Nb5Cu2 [I4/mmm] / PBEsol / density of states within about 0.2 eV of the Fermi energy 0.935 states/eV per atom
Mg6TiO8 [Fm-3m], +2% uniaxial strain along [001] / LAK / harmonic average of the effective mass of holes over crystal directions 1.936 m_e
TaW$_{3}$Ir$_{2}$ [Cmmm, orthorhombic] / MACE-MPA-0 (machine-learned potential) (remark: without LO-TO splitting) / top zone-centre optical mode 187 cm⁻¹
HfCu$_{4}$Cd [F$\bar{4}$3m, cubic] / HSE06 / density of states within about 0.2 eV of the Fermi energy 0.098 states/eV per atom / Voigt–Reuss–Hill shear modulus 69.97 GPa / Hill-averaged Young's modulus 177.7 GPa / elastic modulus C$_{11}$ 209.0 GPa / elastic modulus C$_{12}$ 88.21 GPa / elastic modulus C$_{44}$ 77.17 GPa
LiSbO$_{3}$ (lithium antimonate) [R$\bar{3}$c, rhombohedral] / SevenNet-l3i5 (machine-learned potential) / E$_{f}$ -1.64 eV atom⁻¹
SrCdGeSe4 [Ama2, #40] / PBEsol / E$_{f}$ -0.88 eV atom⁻¹
Ca2IrO4 [I4/mmm] / MACE-MPA-0 (machine-learned potential) / cell volume per atom 13.1 Å³/atom [experimental value: Ca2IrO4 (P-62m): volume = 11.70 Å³/atom (diffraction)]
Mn$_{2}$AlSi [I4/mmm, tetragonal], spins alternating (001) planes / r2SCAN-L / net spin moment 0.14 μB/atom
Fe$_{4}$CoNi$_{3}$ [P4mm, tetragonal], +2% biaxial strain in the (100) plane / PBEsol / c-axis length 14.79 Å / density ρ 8.592 g/cm³ / mean NN distance 2.410 Å / shortest Co–neighbor distance in the first coordination shell 2.410 Å / d$_{max}$ from Co to its first coordination shell 2.545 Å / out-of-plane strain ε$_{⊥}$ for the (100) orientation -1.106 %
MgSnF$_{6}$ (magnesium hexafluorostannate) [R$\bar{3}$, rhombohedral] / r²SCAN / bulk modulus B 24 GPa
Mn$_{2}$FePtNi$_{2}$ [P4mm, tetragonal] / r²SCAN / density of states within about 0.2 eV of the Fermi energy 0.486 states/eV per atom / spin polarization ratio near the Fermi energy -45.00 % / largest atomic spin magnetic moment 3.858 μ_B
Sc$_{3}$Pd$_{2}$Al$_{4}$ [P$\bar{6}$, hexagonal] / PET-OMAD-S (machine-learned potential) / Voigt–Reuss–Hill shear modulus 35.33 GPa / Hill-averaged Young's modulus 94.16 GPa / elastic modulus C$_{11}$ 156.2 GPa / elastic modulus C$_{12}$ 53.02 GPa / elastic modulus C$_{13}$ 89.97 GPa / elastic modulus C$_{33}$ 90.97 GPa
Sn3FeNi12 [P4/mmm] / PBEsol / E$_{f}$ -0.18 eV atom⁻¹
YPtAu$_{4}$ [F$\bar{4}$3m, cubic] / rSCAN (remark: doubtful: it includes the strain energy of another functional's geometry) / E$_{f}$ -0.44 eV atom⁻¹
Mn$_{3}$Sn [Fm$\bar{3}$m, cubic] / r2SCAN+rVV10 (remark: not the ground state) / density of states within about 0.2 eV of the Fermi energy 0.776 states/eV per atom / average Fermi velocity 3.877 10⁵ m/s / spin polarization ratio near the Fermi energy -53.92 % / largest atomic spin magnetic moment 3.924 μ_B [experimental value: Mn3Sn (hexagonal, AB-stacked breathing kagome, P63/mmc): ordered moment = 3 μB (for Mn, neutron diffraction)]
Sc3IrGaAl2SnGe [Ima2] / PBEsol / calculated band gap 0.00 eV